Simulation summary

formula & symmetry & theory & remark & volume [Å³/atom] & expt. \\
\hline
rhombohedral Y2SnC & No. 166 & PBEsol & - & 21.8 & - \\
tetragonal VNiPd6 & No. 123 & PBEsol & - & 13.8 & - \\
orthorhombic LaCeCoNiN & No. 74 & SevenNet-l3i5 (machine-learned potential) & - & 18.2 & - \\
orthorhombic WSSe & No. 58 & PET-OMat-S+D3(BJ) (machine-learned potential) & - & 18.8 & - \\
antiperovskite Sc3InN & No. 221 & PBEsol & - & 17.3 & volume = 17.60 Å³/atom (diffraction) \\
trigonal Li3AgLu4Te8 & No. 164 & HSE06 & - & 27.8 & - \\
monoclinic ordered ScAl1.5In0.5Te4 & No. 12 & r2SCAN & - & 30.4 & - \\
orthorhombic Mo2Co3Si4 & No. 44 & PBEsol & - & 13.4 & - \\
tetragonal NaMoIn2F6 & No. 123 & PET-OMat-S (machine-learned potential) & - & 17.1 & - \\
trigonal LaAuPH & No. 156 & r²SCAN+rVV10 & - & 17.6 & - \\
rhombohedral Ag3TeSe3Cl & No. 160 & PET-OMAD-S (machine-learned potential) & - & 27.0 & - \\
monoclinic ordered ZrTe1.25S0.75 & No. 8 & rVV10 & - & 28.9 & - \\
tetragonal LaRu2SiAs & No. 107 & r2SCAN & - & 18.2 & - \\
orthorhombic Nb4NiCu3 & No. 25 & r2SCAN & - & 14.9 & - \\
monoclinic CaTl2I4 & No. 12 & SevenNet-l3i5 (machine-learned potential) & - & 43.3 & - \\
Ca4Co4BC3 & I4mm & PBEsol & - & 15.4 & - \\
orthorhombic Sr2FeCoN4 & No. 36 & PET-OMat-S (machine-learned potential) & - & 14.2 & - \\
rhombohedral Ru3RhCo3 & No. 160 & r2SCAN & doubtful & 12.7 & - \\
Li2TlI2Cl & I-42m & PBEsol & - & 29.6 & - \\
monoclinic GdNbO4 & No. 15 & r2SCAN & - & 12.7 & - \\
monoclinic Co4Al & No. 12 & EAM (force field) & - & 12.0 & - \\
Ag8Al & I4/mmm & r²SCAN+SOC & - & 17.0 & - \\
MoSiGe & Cmmm & PET-OMat-S (machine-learned potential) & - & 14.4 & - \\
In2ZrTe3 & C2/m & r2SCAN & - & 31.9 & - \\
hexagonal Zr2BTe & No. 194 & PBEsol & - & 18.7 & - \\
tetragonal AgAl4InSe8 & No. 111 & PET-OMAD-S+D3(BJ) (machine-learned potential) & - & 23.5 & - \\
rhombohedral ZrFeNi3Pd & No. 160 & PET-OMat-S (machine-learned potential) & - & 13.7 & - \\
monoclinic La8P4Se3 & No. 12 & PBEsol & - & 28.4 & - \\
monoclinic ordered NiTe0.25S0.25Se1.5 & No. 8 & rev-vdW-DF2 & - & 18.2 & - \\
SnO2 & C2/m & HISS & - & 12.5 & SnO2 (P42/mnm): volume = 11.91 Å³/atom (diffraction) \\
monoclinic Sn3Se4 & No. 12 & r²SCAN+D3(BJ)-ATM & - & 27.5 & - \\
Ti4Pt4AlInSb2 & I-4 & PBEsol & - & 19.0 & - \\